Computed values

HSE predicts that trigonal SnZn$_{4}$SiO$_{8}$ (P3m1, no. 156) has a calculated minimum direct energy gap of 3.117 eV.

rev-vdW-DF2 predicts that tetragonal Fe$_{5}$USi$_{3}$ (P4/mmm, no. 123) (remark: doubtful) has a magnetic moment of 0.29 μB/atom.

r²SCAN predicts that tetragonal AuIr$_{3}$Y$_{4}$ (P4/mmm, no. 123) (at 3 GPa) has a ΔV/V$_{0}$ of -2.290 %.

PBEsol+D3 gives triclinic C$_{22}$H$_{32}$O$_{4}$ (P$\bar{1}$, no. 2) a calculated bandgap energy of 2.85 eV.

WC gives Ba2Li6In (P-3m1) a formation enthalpy of -0.10 eV/atom.

r²SCAN gives Y4CuAuZn2 (Pmm2) an average volume per atom of 22.3 A^3/atom.

GGA-PBEsol gives CaRh3Ge2 (P6/mmm) an average volume per atom of 16.8 A^3/atom.

PBE0@PBE predicts that alpha-Zn3P2 (P42/nmc) (-2.4% uniaxial strain along [001]) has a calculated bandgap energy of 1.51 eV. Measurements on unstrained Zn3P2 (P42/nmc) find a band gap of 1.5 eV.

PBE+U predicts that trigonal V$_{3}$YNaO$_{8}$ (P3m1, no. 156) has an average volume per atom of 12.2 A^3/atom.

GAM gives cubic Ni$_{7}$Rh (Fm$\bar{3}$m, no. 225) an average volume per atom of 11.6 A^3/atom.

HSEsol gives trigonal CoLiCs$_{2}$I$_{6}$ (P$\bar{3}$m1, no. 164) a calculated bandgap energy of 1.72 eV.

EAM (force field) gives cubic W (wolfram) (Fd$\bar{3}$m, no. 227) (+0.75% biaxial strain in the (001) plane) an average volume per atom of 17.0 A^3/atom. Experiment gives unstrained W (Im-3m) a volume of 15.85 Å³/atom (298 K, diffraction).